Computed values

GGA-PBE predicts that the (010) surface of TaNbAl6 (C2/m) (5.7 Å film) has a theoretical band gap of 0.00 eV.
rVV10 gives a two-dimensional structure of GeBi$_{2}$Te$_{4}$ (No. 160) (2 layers) (remark: doubtful) a work function of 5.46 eV.
MACE-MPA-0 (machine-learned potential) gives a neutral Nb vacancy in BaSrNb2O6 (Fm-3m) (30-atom cell, from the pure elements) a formation energy of 2.36 eV.
PET-MAD-S 1.6 (machine-learned potential) predicts that Pd2GeSi (P21) has a bulk modulus of 68 GPa.
PET-MAD-S 1.6+D3(BJ) (machine-learned potential) predicts that InP(1 1 0) (4.2 Å film) has a surface energy of 0.72 J/m2. In experiments on it, the surface energy is 0.86 J/m² (single crystal, (110) face, indentation bend fracture).
vdW-DF-cx gives a sheet of TaWS2Te2 (Cm) (2 layers) a cleavage energy of 0.55 J/m2.
GGA-PBE gives TlAs(1 1 0) (No. 216) (9.0 Å film) a mean distance to the nearest neighbour of 2.719 Å, a distance between the film's outermost nuclei of 7.308 Å and a shortest distance between two atoms of 2.708 Å.
GGA-PBEsol predicts that WMo(0 1 0) (No. 74) (8.9 Å film) has a density of states within about 0.2 eV of the Fermi level of 0.820 states/eV per atom.
MACE-MPA-0 (machine-learned potential) gives ZrGeO$_{4}$ (No. 65) (remark: without LO-TO splitting) a highest zone-center phonon frequency of 742 cm-1. Measurements on ZrGeO4 (I41/a) find a highest zone-centre phonon of 802 cm⁻¹ (powder, Raman spectroscopy).
GGA-PBEsol gives the (100) surface of HfTiGeSi3 (C2) (6.5 Å film) a work function of 4.19 eV.
GGA-PBEsol gives the (110) surface of NbP (I41md) (3.5 Å film) a mean distance to the nearest neighbour of 2.443 Å, a distance between the film's outermost nuclei of 2.764 Å and a shortest distance between two atoms of 2.423 Å.
LDA predicts that a neutral Cu interstitial in α-Sn (No. 227) (32-atom cell) has a density of states within about 0.4 eV of the Fermi level of 0.160 states/eV per atom.
GGA-PBE predicts that a neutral In antisite on the Sb site (next to 4 In) in In$_{2}$GaSb$_{3}$ (No. 156) (24-atom cell) has a density of states within about 0.4 eV of the Fermi level of 0.202 states/eV per atom.
MS2 gives ZnRh$_{2}$O$_{4}$ spinel a theoretical band gap of 1.53 eV. Experiment gives ZnRh2O4 (Fd-3m) a band gap of 2.1 eV (normal spinel, approximate; ligand-field gap).
r2SCAN+SOC predicts that the (010) surface of Si6C3SnGe2 (Cm) (16.2 Å film) (remark: doubtful: it includes the strain energy of another functional's geometry) has a surface energy of 1.35 J/m2.
r²SCAN gives Sr substituting for Ca in CaPd2Ge2 (I4/mmm) (1 in 5) a lattice constant a of 4.320 Å, a lattice constant c of 10.18 Å, a mean distance from the doped site to its 16 nearest neighbours of 3.336 Å and a change in volume per atom of 1.209 %.
GGA-PBEsol gives HfTiN$_{2}$(1 1 0) (No. 123) (4.3 Å film) (remark: doubtful: it includes the strain energy of another functional's geometry) a surface energy of 1.58 J/m2.
r²SCAN gives Sn incorporated on the P sublattice in TaPO$_{5}$ (No. 15) (1 in 4) (remark: doubtful) a substitution energy of 6.06 eV.
PET-MAD-S 1.6 (machine-learned potential) predicts that a neutral Te vacancy (site 3 of 3) in SnGe$_{2}$Te$_{3}$ (No. 8) (24-atom cell, from the pure elements) has a formation energy of 2.08 eV.
GGA-PBE gives a neutral Pb vacancy in Pt$_{5}$InPb (No. 123) (28-atom cell) a mean outward shift of the defect site's first shell of neighbours of -0.046 Å and a largest shift of a host atom of 0.057 Å.
GGA-PBE gives a neutral H interstitial in HgSiN$_{2}$ (No. 160) (28-atom cell) (remark: doubtful: the average over energy may be far from the value at the Fermi level itself, and can even change the other way) a density of states within about 0.4 eV of the Fermi level of 0.114 states/eV per atom.
PBE+D3(BJ) gives a two-dimensional structure of Sb$_{2}$Te$_{3}$ (No. 62) (2 layers) a mean distance to the nearest neighbour of 2.906 Å, a height between the outermost atoms of 12.96 Å and a mean spacing of the layers of 6.897 Å.
rev-vdW-DF2+U predicts that N substituting for O (site 2 of 8) in HfTi3O8 (Cm) (12.5% N) has a net spin moment of the cell of 1 μB and a largest spin moment on one atom of 0.509 μB.
GGA-PBE gives Mn incorporated on the Ge sublattice (site 4 of 4) in SiGe$_{7}$ (No. 35) (under -1% of biaxial strain in the (110) plane, 1 in 28) (remark: doubtful: it includes the strain energy of another functional's geometry) a substitution energy of 1.56 eV.
PET-OMat-S+D3(BJ) (machine-learned potential) gives a two-dimensional structure of ScSbSe$_{2}$Te (No. 160) (3 layers) a cleavage energy of 0.45 J/m2.
GGA-PBEsol predicts that In$_{6}$Sn(1 0 0) (No. 12) (11.2 Å film) has a mean distance to the nearest neighbour of 3.173 Å, a distance between the film's outermost nuclei of 9.392 Å and a shortest distance between two atoms of 3.120 Å.
MACE-MPA-0 (machine-learned potential) predicts that a neutral Ti-on-Zr antisite in HfZr2TiO8 (P-42m) (24-atom cell, from the pure elements) has a formation energy of 1.73 eV.
PBE+D3(BJ) gives Te substituting for Br in Au2BrI (Amm2) (1 in 8) a substitution energy of 0.85 eV.
SCAN predicts that rock-salt RbBr(0 0 1) (No. 225) (17.0 Å film) has an ionization energy of 6.14 eV.
vdW-DF predicts that rutile VO$_{2}$(0 0 1) (7.0 Å film) has a net magnetic moment of 0.20 μB/atom.
GGA-PBE gives a neutral Ti antisite on the Zr site in TiZrN$_{2}$ (No. 166) (28-atom cell) a mean outward shift of the defect site's first shell of neighbours of -0.049 Å and a largest shift of a host atom of 0.051 Å.
HSE predicts that Pb$_{4}$CdTe$_{5}$(1 1 0) (No. 87) (14.2 Å film) has a theoretical smallest direct gap of 1.409 eV.